Calculated properties

Calculations on lithium platinum carbide (Li2PtC2) [#164] with RPBE yield a calculated band gap of 0.00 eV.
With DFT-LDA, we obtain for Nb2W2Se7Te [#8] ((100)-plane biaxial strain: +1.5%) a calculated band gap of 0.00 eV.
Calculations on the Li-In compound Li3In2 [#166] with DFT (PBE) yield a density of states within about 0.2 eV of the Fermi level of 0.217 states/eV per atom.
Calculations on 4H-SnS2 with DFT-LDA yield a calculated smallest direct gap of 1.235 eV. Experimentally, SnS2 (CdI2 type (C6), P-3m1) has a smallest direct gap of 2.88 eV (direct transition, optical absorption).
Calculations on the Mg-Zr-Ru-Sn compound MgZrRuSn [#216] with r2SCAN meta-GGA yield a density of states within about 0.2 eV of the Fermi level of 0.387 states/eV per atom and a mean Fermi velocity of 3.311 10⁵ m/s.
Calculations on ordered In0.25Ga0.75Sb [#121] (I-42m configuration) with r2SCAN meta-GGA yield a volume of 30.4 Å³ per atom.
With DFT-LDA, we obtain for ordered ReS0.5Se1.5 [#8] a density of states within about 0.2 eV of the Fermi level of 0.403 states/eV per atom.
With GFN1-xTB (tight binding), we obtain for Si3Ge8C [#6] a shear modulus (Hill average) of 32.57 GPa, a Young's modulus (Hill average) of 86.25 GPa, a Poisson's ratio (Hill average) of 0.324, a Vickers hardness (empirical estimate) of 4.918 GPa, a longitudinal speed of sound in a polycrystal of 5.334 km/s and a transverse speed of sound in a polycrystal of 2.721 km/s.
With DFT (PBE), we obtain for the Au-Ag-Sc compound AuAgSc2 [#225] a density of states within about 0.2 eV of the Fermi level of 0.824 states/eV per atom, a mean Fermi velocity of 3.974 10⁵ m/s, a shear modulus (Hill average) of 33.12 GPa, a Young's modulus (Hill average) of 88.85 GPa, an elastic constant C11 of 120.3 GPa and an elastic constant C12 of 79.92 GPa.
With GW (G0W0@PBE), we obtain for 1T-SnSe2 [#164] (uniaxial ε_[11-20] = +1.5%, ε_⊥ = 0) a calculated smallest direct gap of 1.169 eV. In the lab, unstrained SnSe2 (CdI2 type, P-3m1) shows a smallest direct gap of 1.62 eV (single crystal, 300 K, forbidden direct transitions, optical absorption edge).
With AM05, we obtain for barium zirconium titanium oxide (Ba2ZrTiO6) [#225] (ε_[110] = -1%, uniaxial) a calculated band gap of 2.26 eV. In experiments on unstrained Ba2ZrTiO6 (alloy, Pm-3m), the band gap is 3.3 eV (diffuse reflectance).
Calculations on Si4Ge3C [P-43m] (-1% uniaxial strain along [111]) with DFT (PBE) yield a lattice constant a of 5.288 Å, a density of 3.845 g/cm³, a mean distance to the nearest neighbour of 2.160 Å, a shortest distance from C to its first shell of neighbours of 2.020 Å, a longest distance from C to its first shell of neighbours of 2.032 Å and a mean transverse strain of 0.181 %.